{"compound": "Pb4(BO3)2(SO4)", "space_group": "P21/c", "method": "vdW-DF3-opt2", "heat of formation [eV/atom]": -1.78}
{"compound": "hercynite (FeAl2O4)", "method": "r2SCAN+U", "remark": "in its own antiferromagnetic order", "net magnetic moment μ [Bohr magnetons per atom]": 0.00}
{"compound": "Sr3Cu2Sc2O5S2", "space_group": "I4/mmm", "method": "vdW-DF3-opt2", "lattice constant a [angstrom]": 4.066, "c lattice constant [angstrom]": 25.713, "measured": "a = 4.07, c = 26.02 Å (powder X-ray diffraction)"}
{"compound": "marcasite-type FeSe2", "space_group": "Pnnm", "method": "r2SCANh", "heat of formation [eV/atom]": -0.24, "measured": "formation enthalpy -108.7 kJ/mol (powder, 298.15 K, assessed thermochemical data)"}
{"compound": "Tm2CdS4", "space_group": "Fd-3m", "method": "r2SCAN+D3", "lattice constant a [angstrom]": 11.062, "measured": "a = 11.085 Å (spinel)"}
{"compound": "BaCuTeF", "space_group": "P4/nmm", "method": "B3LYP", "lattice constant a [angstrom]": 4.498, "c lattice constant [angstrom]": 9.714, "measured": "a = 4.43, c = 9.371 Å (cell quoted from ICSD entry 245624)"}
{"compound": "Fe2As", "space_group": "P4/nmm", "method": "optB86b-vdW", "remark": "in its own antiferromagnetic order", "net magnetic moment μ [Bohr magnetons per atom]": 0.00}
{"compound": "YMnO3", "space_group": "P63cm", "method": "BLYP", "Mn spin moment [μB]": 3.03, "measured": "ordered moment 2.9 μB (hexagonal, for Mn, 30 K, neutron powder diffraction)"}
{"compound": "spinel HgCr2Se4", "method": "B3LYP", "Cr spin moment [μB]": 3.03, "measured": "ordered moment 3 μB (for Cr, 2 K, saturation magnetization per Cr ion)"}
{"compound": "B1 RbBr", "system": "geometry from r2SCAN plus rVV10 nonlocal correlation", "method": "G0W0@PBE", "calculated smallest direct gap [eV]": 7.13, "measured": "band gap 7.4 eV (rocksalt)"}
{"compound": "NaBrO3", "space_group": "P2_13", "method": "PBE0", "ε(0)": 5.9, "measured": "static permittivity 5.7 (298 K, at 1 kHz, constant stress)"}
{"compound": "rock-salt RbCl", "space_group": "Fm-3m", "method": "PBEsol", "ε(0)": 5.4, "measured": "static permittivity 4.92 (298 K)"}